{"compound": "MnCrBa₂O₆", "space_group": "P3̄m1", "system": "biaxially strained by +2% in the (0001) plane, cell otherwise fixed", "method": "PBE", "calculated band gap [eV]": 0.0}
{"compound": "α-cristobalite-like CO₂", "method": "HSE06@PBE", "calculated band gap [eV]": 9.1}
{"compound": "h-BN", "system": "+2% biaxial strain parallel to (0001)", "method": "BLYP", "calculated band gap [eV]": 3.4, "expt.": "unstrained BN (hexagonal, P63/mmc): band gap = 6.4 eV (approximate)"}
{"compound": "LiPS₃", "space_group": "C2/m", "system": "uniaxial strain ∥ [010]: +1%", "method": "PBE", "calculated band gap [eV]": 1.8}
{"compound": "Zn₃Cs₂N₂Te", "space_group": "P6/mmm", "method": "AM05", "calculated band gap [eV]": 0.6}
{"compound": "Sn₃Ge₃N₈", "space_group": "C2", "method": "HSE06@PBE", "calculated band gap [eV]": 1.8}
{"compound": "AlInMgO₄", "space_group": "R3m", "system": "uniaxial strain ∥ [11̄00]: -1%", "method": "HSE06+D4", "calculated band gap [eV]": 4.1}
{"compound": "Hf2TaS5Se", "space_group": "P3m1", "system": "+3% uniaxial strain along [1-100], other dimensions held", "method": "PBE+D3(BJ)", "calculated band gap [eV]": 0.0}
{"compound": "Sn₂Ir", "space_group": "Fm3̄m", "system": "external pressure of 1 GPa", "method": "SCAN", "calculated band gap [eV]": 0.0, "expt.": "Sn2Ir (Fm-3m) at ambient pressure: band gap = 0 eV (a metal, no gap)"}
{"compound": "β-Ge₃N₄", "space_group": "P6₃/m", "method": "HSE06@PBE", "calculated band gap [eV]": 3.6}
{"compound": "AlIn₂As₃", "space_group": "Cc", "method": "HSE06@PBE", "calculated band gap [eV]": 0.8}
{"compound": "Cu2PbGeSe4", "space_group": "I-4", "system": "-4.5% biaxial strain in the (001) plane, other dimensions held", "method": "PBE", "calculated band gap [eV]": 0.0}
{"compound": "InBN₂", "space_group": "P6̄m2", "method": "HSE06", "calculated band gap [eV]": 0.5}
{"compound": "TiSSe", "system": "two-dimensional structure, constrained to the SnSSe lattice", "method": "PW91", "calculated band gap [eV]": 0.6}
{"compound": "Ga₄In₄S₃Se₅", "space_group": "P3m1", "system": "applied [11̄00]–[0001] shear of +2.25%", "method": "RPBE+D3", "calculated band gap [eV]": 0.7}
{"compound": "Sn₂GeSiO₆", "space_group": "R3", "method": "WC", "calculated band gap [eV]": 2.0}
{"compound": "MoZrN₂", "space_group": "P6̄m2", "system": "-0.5% biaxial strain parallel to (0001)", "method": "PBEsol", "calculated band gap [eV]": 0.0}
{"compound": "CuAu-I InAlAs₂", "system": "+2.4% biaxial strain parallel to (001)", "method": "PBEsol", "calculated band gap [eV]": 0.6}
{"compound": "VSe2", "system": "sheet, +1% biaxial strain in its plane", "method": "HSE06", "remark": "not the ground state", "calculated band gap [eV]": 0.0}
{"compound": "Ga₃InSe₃S", "space_group": "P3m1", "system": "biaxially strained by +2% in the (0001) plane, cell otherwise fixed", "method": "optB88-vdW", "calculated band gap [eV]": 0.4}
{"compound": "SnTiS₄", "system": "two-dimensional structure, ε_biax = -2% in plane", "method": "LDA", "calculated band gap [eV]": 0.0}
{"compound": "Cd3S2Se", "space_group": "P-3m1", "method": "HSEsol", "calculated band gap [eV]": 0.6}
{"compound": "Mo₄S₅Se₃", "space_group": "P3m1", "system": "-1% biaxial strain parallel to (0001)", "method": "PBE+D3(BJ)", "calculated band gap [eV]": 0.6}
{"compound": "ilmenite-type MgGeO₃", "method": "r²SCAN", "calculated band gap [eV]": 5.0, "expt.": "MgGeO3 (Pbca): optical gap = 5.68 eV (polycrystal, 295 K, diffuse reflectance)"}
{"compound": "Al₂TlKF₈", "space_group": "Cmmm", "system": "+1% biaxial strain parallel to (001)", "method": "HSE06@PBE", "calculated band gap [eV]": 6.4}
{"compound": "LiNaS₂", "space_group": "P6₃/mmc", "system": "uniaxial strain ∥ [11̄00]: +1.6%", "method": "PBE0@PBE", "calculated band gap [eV]": 2.7}
{"compound": "TiSnBa₂O₆", "space_group": "Fm3̄m", "system": "-1% biaxial strain parallel to (001)", "method": "PBE0", "calculated band gap [eV]": 5.1}
{"compound": "tetragonal InLiO₂", "system": "+1.2% biaxial strain parallel to (001)", "method": "HSE06@PBE", "calculated band gap [eV]": 3.3, "expt.": "InLiO2 (I41/amd): optical gap = 4.0 eV (from a Tauc plot, at an unstated temperature, by diffuse reflectance, on a powder)"}
{"compound": "cubic Ca₃PCl₃", "method": "WC", "calculated band gap [eV]": 1.7}
{"compound": "Mo₂VN₃", "space_group": "P6₃/mmc", "method": "PBE", "calculated band gap [eV]": 0.0}
{"compound": "α-Si3N4", "space_group": "P31c", "method": "HSE06@PBE", "calculated band gap [eV]": 6.1, "expt.": "optical gap = 5.6 eV (powder, diffuse reflectance edge)"}
{"compound": "GaAlIn₂N₄", "space_group": "P3m1", "system": "uniaxial strain ∥ [112̄0]: +1.6%", "method": "GW (G0W0 from PBE)", "calculated band gap [eV]": 1.3}